{"formula": "Ti2PdZn", "sg": "P4/mmm", "case": "(110) surface, 4.5 Å film", "xc": "rev-vdW-DF2", "remark": "doubtful: it includes the strain energy of another functional's geometry", "surface energy [J/m²]": 1.75}
{"formula": "Ge3Sn2SiN8", "sg": "Pm, no. 6", "case": "neutral missing Ge atom (site 3 of 3), supercell of 28 atoms", "xc": "DFT (PBEsol)", "net spin moment of the cell [μB]": 4.001}
{"formula": "Ba2SrSn3O9", "sg": "P-3m1, no. 164", "xc": "DFT (PBE)", "remark": "doubtful", "hole mass (harmonic mean over directions) [m_e]": 1.009}
{"formula": "GaAlP2", "case": "film with its surfaces parallel to the (11-20) planes, ~8 Å thick ({110} of the parent cubic lattice), outermost P replaced by As", "xc": "DFT (PBEsol)", "ionization potential [eV]": 5.24}
{"formula": "In2PAs(1 1 0)", "sg": "I-42d, no. 122", "case": "thickness t = 6.3 Å", "xc": "HSE06@PBE", "calculated band gap [eV]": 1.00}
{"formula": "CdZn3O4", "sg": "Pm, no. 6", "xc": "DFT (PBE)", "calculated band gap [eV]": 0.28, "experiment": "CdZn3O4 (alloy, P63mc): band gap 2.46 eV (film, near-band-edge luminescence)"}
{"formula": "GeSiO4", "sg": "Pc", "case": "(010) surface, 21.2 Å film", "xc": "HSE06@PBE", "calculated band gap [eV]": 4.89}
{"formula": "CoFe(0 1 0)", "sg": "Cmmm, no. 65", "case": "thickness t = 4.0 Å", "xc": "DFT (PBEsol)", "work function [eV]": 5.02}
{"formula": "TaNbN2", "sg": "Pmm2", "case": "neutral Ta vacancy, 32-atom cell, from the pure elements", "xc": "DFT (PBE)", "formation energy [eV]": 3.41}
{"formula": "Hf2CN", "sg": "P-3m1", "case": "Bi substituting for Hf, 1 in 18", "xc": "DFT (PBE)", "remark": "doubtful: it includes the strain energy of another functional's geometry", "substitution energy [eV]": 7.75}
{"formula": "NbV", "sg": "Cmmm", "case": "(010) surface, 9.3 Å film", "xc": "SevenNet-l3i5 (machine-learned potential)", "surface energy [J/m²]": 1.71}
{"formula": "SnSi4C5", "sg": "P3m1, no. 156", "case": "neutral missing Si atom (site 4 of 4), supercell of 30 atoms", "xc": "DFT (PBE)", "remark": "doubtful: the moment doesn't fit the electron count, so bands are partly filled on this k-mesh", "net spin moment of the cell [μB]": 2.209, "largest spin moment on one atom [μB]": 0.258}